[PBEsol+D3(BJ)] chalcopyrite CuGaS2, +1.5% strain along [100], no Poisson relaxation: calculated lowest direct band-gap energy E_dir = 0.729 eV [experiment: unstrained CuGaS2 (chalcopyrite, I-42d): band gap = 2.4 eV]
[r²SCAN+D3(BJ)] InS3Si (P-31m, trigonal): harmonic average of the effective mass of holes over crystal directions = 1.648 m₀
[GW (G0W0@r²SCAN)] YScO3 (Pnma): calculated band gap E_g = 6.8 eV [experiment: YScO3 (phase not stated): band gap = 5.8 eV (film, co-sputtered on Ge)]
[r²SCAN] NiPd4Se (C2/m, monoclinic), fixed Pd4PtSe cell: average DOS within approximately ±0.2 eV of the Fermi level = 0.936 states/eV per atom
[GFN1-xTB (tight binding)] beta-W, -1.5% axial strain in the [110] direction: cell volume per atom = 18 A^3/atom [experiment: unstrained W (Pm-3n): volume = 16.42 Å³/atom (diffraction)]
[HSE] HfGe3 (Cmcm) (remark: doubtful: the k-mesh, or the interpolation on it, may be too coarse): average DOS within approximately ±0.2 eV of the Fermi level = 0.300 states/eV per atom
[r²SCAN] Cu3FrK2Sb2 (R-3m, rhombohedral): harmonic average of the effective mass of holes over crystal directions = 0.604 m₀
[GGA-PBEsol] AgBr5ClCs2Ge (I4mm, tetragonal): lowest q = 0 optical phonon frequency ν_opt (minus sign if imaginary) = 30.48 1/cm
[MS-B86bl] Ta4Co3Ir3Al6 (C2) (remark: doubtful: it includes the strain energy of another functional's geometry): enthalpy of formation = -0.4 eV per atom
[r²SCAN] Al4Ni5W (P4/mmm, tetragonal), biaxial ε_∥ = +1.5%, (001) plane: lattice constant a = 2.839 Å, c-axis length = 15.01 Å, mass per unit volume = 8.034 g/cm3, average nearest-neighbor distance = 2.487 Å, minimum first-shell distance around W = 2.639 Å, largest W–ligand distance in the first coordination shell = 2.839 Å
[r²SCAN+D3(BJ)] C7H4I2Se (P2_1/m, monoclinic): first-shell ⟨d⟩ at the I site = 2.116 Å
[SevenNet-l3i5 (machine-learned potential)] Hg4S2Se3Zn (I-4m2, tetragonal): c44 = 19.92 GPa, ν_VRH = 0.364, aggregate compressional wave velocity V_P = 3.089 km s⁻¹, isotropic aggregate V_S = 1.429 km s⁻¹, Debye temperature derived from elastic moduli = 158.5 K
[PET-OMat-S (machine-learned potential)] Pd4In3Sn3 (Pm): isotropic aggregate V_S = 1.584 km s⁻¹, Debye temperature derived from elastic moduli = 192.2 K
[MS2] FeIr3 (Pm-3m, cubic) (remark: doubtful: the cell isn't fully relaxed): average DOS within approximately ±0.2 eV of the Fermi level = 1.027 states/eV per atom, average Fermi velocity = 3.685 10⁵ m/s, DOS spin polarization near E_F = 37.80 %, largest on-site spin moment = 2.884 μ_B
[PET-OMat-S (machine-learned potential)] CrNb8 (I4/mmm, tetragonal): enthalpy of formation = 0.0 eV per atom
[DFT-LDA] Kr (Fm-3m): cell volume per atom = 38 A^3/atom
[GGA-PBEsol] CoNi3Sn6Y (Cm, monoclinic), biaxial ε_∥ = -2%, (001) plane: average DOS within approximately ±0.4 eV of the Fermi level = 0.564 states/eV per atom, strain energy = 4.871 meV/atom, average in-plane stress (tensile positive) = -2.123 GPa
[HSE] HfPd2In (P4/mmm): calculated band gap E_g = 0.0 eV [experiment: HfPd2In (Heusler, Fm-3m): band gap = 0 eV (a metal, no gap)]
[r²SCAN] Ge7S2SeTe4 (R3m, rhombohedral), biaxial ε_∥ = -0.8%, (0001) plane: calculated band gap E_g = 0.2 eV
[HSE] Al2In3PSb4 (C2, monoclinic), biaxial ε_∥ = +1.5%, (001) plane: lattice constant a = 14.09 Å, b = 6.344 Å, c-axis length = 9.821 Å, mass per unit volume = 4.916 g/cm3, average nearest-neighbor distance = 2.605 Å, minimum first-shell distance around Sb = 2.685 Å
[vdW-DF2] Pt2PuSi2 (P4/nmm, tetragonal), biaxial ε_∥ = +1%, (001) plane (remark: not the ground state): magnetic moment per atom = 1.1 μB/atom
[GGA-PBEsol] Ag3AuInNi (P-6m2, hexagonal): cell volume per atom = 16 A^3/atom
[PBE0] BePb5S3Se3 (P3m1, trigonal), fixed Hg5BeS3Se3 cell: calculated lowest direct band-gap energy E_dir = 1.615 eV
[HSE] Ge4NiPd5 (Pm, monoclinic), +0.75% axial strain in the [100] direction: cell volume per atom = 15 A^3/atom